DFT results

At the EAM (force field) level, TiCu (space group R-3m) (remark: doubtful: it relaxed to a cell whose proportions differ from the given one's by over 8%) shows a ΘD (elastic) of 294.7 K. In the lab, Cu0.5Ti0.5 (alloy, amorphous) shows a Debye temperature of 326 K (calorimetric, melt-spun ribbon, from low-temperature T^3 term, pulse calorimetry).

According to PET-OMAD-S (machine-learned potential), HfN (space group Fm-3m) (lattice parameters set to InN values) (remark: without LO-TO splitting) has a maximum zone-center phonon frequency (no LO-TO splitting) of 426 cm-1.

According to PBE, Ga2Al2SiO8 (space group C2/m) has a calculated energy band gap of 3.16 eV.

According to LDA, Sr2AlNbO6 (space group P4/mmm) (under biaxial strain of -1.6% in the (001) plane) has a cell length a of 3.827 Å, a c lattice constant of 7.785 Å, a calculated density of 5.697 g/cm³, an average nearest-neighbor distance ⟨dNN⟩ of 2.046 Å and an out-of-plane strain normal to (001) of 1.127 %.

At the PBE level, a sheet of SnNiBr4 shows a calculated energy band gap of 0.49 eV.

According to r²SCAN, Pb2ZrNbO6 (space group P4/mmm) (at p = 12 GPa) has a cell length a of 5.701 Å, a c lattice constant of 4.035 Å, a calculated density of 8.794 g/cm³, an average nearest-neighbor distance ⟨dNN⟩ of 2.162 Å, a shortest O nearest-neighbour distance of 1.973 Å and a d_max from O to its first coordination shell of 2.059 Å.

According to PET-OMat-S (machine-learned potential), Au2AgGe (space group P-6m2) has a lowest Γ-point phonon frequency excluding acoustic modes (imaginary reported as negative) of 69.04 cm-1.

At the PBEsol level, rock-salt ZrO (space group Fm-3m) shows a calculated density of 7.674 g/cm³, an average nearest-neighbor distance ⟨dNN⟩ of 2.264 Å, a cell length a of 4.527 Å and an O-site bond length averaged over the 6 nearest neighbours of 2.264 Å. In the lab, it shows a = 4.62 Å (diffraction).

At the PBEsol level, ordered Hf0.5Zr0.5NbO4 (space group Pmm2) (under biaxial strain of -1% in the (001) plane) shows a calculated energy band gap of 0.00 eV.

According to PET-OMat-S (machine-learned potential), PtNiGeSi (space group P21/m) has an enthalpy of formation of -0.47 eV atom⁻¹.

At the MACE-MPA-0+D3(BJ) (machine-learned potential) level, In2SeS (space group Pm) (-2% uniaxial strain along [100]) shows an E(ε) − E(0) of 2.267 meV/atom and a uniaxial stress σ (positive in tension) of -1.255 GPa.

According to PBEsol, wurtzite CuCl (under biaxial strain of -1.5% in the (0001) plane) (remark: without LO-TO splitting) has a maximum zone-center phonon frequency (no LO-TO splitting) of 283 cm-1. Experiment gives unstrained CuCl (F-43m) a highest zone-centre phonon of 166 cm⁻¹ (4.2 K, inelastic neutron scattering).